Simulation summary

Task: estimate the LDA result for ordered Sb₂Se₁.₅S₁.₅ [Pmn2₁] (-0.8% biaxial strain in the (010) plane).
Answer: calculated minimum direct energy gap 0.808 eV
As measured, Sb2Se1.5S1.5 (alloy, Pnma) has a band gap of 1.33 eV (nanostructure, optical absorption).

Task: estimate the HSE03 result for cubic ruthenium ditelluride.
Answer: calculated minimum direct energy gap 0.853 eV

Task: estimate the HSE06@PBE result for B₆N₅P [P-62m] (at 6 GPa).
Answer: calculated minimum direct energy gap 1.168 eV

Task: estimate the HSE06@PBE result for a sheet of Ga4Te2SeS.
Answer: calculated minimum direct energy gap 2.311 eV

Task: estimate the GW (G₀W₀@PBE) result for antifluorite diberyllium carbide.
Answer: calculated minimum direct energy gap 5.268 eV

Task: estimate the PBEsol result for HgZnSnS4 [I-4].
Answer: calculated minimum direct energy gap 1.228 eV

Q: What does HSE06 give for copper monochloride (CuCl) [F-43m] (on the lattice of CuBr)?
A: The calculated minimum direct energy gap is 2.206 eV.
As measured, unstrained CuCl (zincblende, F-43m) has a band gap of 3.43 eV (direct, Gamma6-Gamma7).

Task: estimate the HSE06 result for magnesium monoxide (MgO).
Answer: calculated minimum direct energy gap 6.470 eV
Measurements on MgO (Fm-3m) find a band gap of 7.8 eV (direct).

Task: estimate the HSEsol result for HgMgSeTe [P3m1] (on the lattice of CdHgSeTe).
Answer: calculated minimum direct energy gap 0.591 eV

Task: estimate the PBE result for ZnCdSSe [P3m1].
Answer: calculated minimum direct energy gap 0.690 eV
Measurements on Cd0.5Zn0.5S0.5Se0.5 (wurtzite, P63mc) find a band gap of 2.43 eV (film, 300 K, optical transmission).

Q: What does PBE0@PBE give for Al₂LuYO₆ [P-3m1] (+2% biaxial strain in the (10-10) plane)?
A: The calculated minimum direct energy gap is 6.352 eV.

Q: What does HSE06@PBE give for K3TaO8 [I-42m]?
A: The calculated minimum direct energy gap is 5.779 eV.

Q: What does GFN1-xTB (tight binding) give for molybdenum sulfoselenide (MoSeS) [C2/m] (+2% biaxial strain in the (100) plane) (remark: doubtful: it relaxed to a cell whose proportions differ from the given one's by over 8%)?
A: The calculated minimum direct energy gap is 1.076 eV.

Task: estimate the B3LYP result for scandium orthotantalate (ScTaO₄) [P-4m2] (at 10 GPa).
Answer: calculated minimum direct energy gap 4.955 eV

Q: What does HSE06@PBE give for MgZnO2 [P3m1] (+1.6% uniaxial strain along [0001])?
A: The calculated minimum direct energy gap is 3.417 eV.
In the lab, MgZnO2 (alloy, P63mc) shows a band gap of 4.5 eV (film).

Q: What does GW (G₀W₀@LDA) give for PtSnS₄ [P3m1] (-0.8% biaxial strain in the (0001) plane)?
A: The calculated minimum direct energy gap is 2.134 eV.

Task: estimate the PBEsol result for CdMgGa4O8 [F-43m] (-1% biaxial strain in the (001) plane).
Answer: calculated minimum direct energy gap 2.306 eV

Task: estimate the r2SCAN result for AlInO3 [R3c].
Answer: calculated minimum direct energy gap 3.319 eV

Q: What does PBEsol give for AlBAs₂ [Cm]?
A: The calculated minimum direct energy gap is 0.803 eV.

Q: What does PBE give for cubic strontium titanium trioxide [Pm-3m] (-1.2% uniaxial strain along [110])?
A: The calculated minimum direct energy gap is 2.184 eV.
When unstrained SrTiO3 (perovskite, Pm-3m) is measured, the smallest direct gap is 3.75 eV (ellipsometry).

Q: What does PBE give for a sheet of SnO (+1.5% uniaxial strain in its plane, at right angles to a shortest lattice vector)?
A: The calculated minimum direct energy gap is 3.050 eV.

Q: What does RPBE give for a two-dimensional crystal of diantimony triselenide (Sb₂Se₃)?
A: The calculated minimum direct energy gap is 0.893 eV.

Q: What does optB88-vdW give for liberite (lithium beryllium silicate)?
A: The calculated minimum direct energy gap is 6.276 eV.

Task: estimate the PBE0@PBE result for ordered In₀.₇₅Ga₀.₂₅Se [P3m1].
Answer: calculated minimum direct energy gap 1.626 eV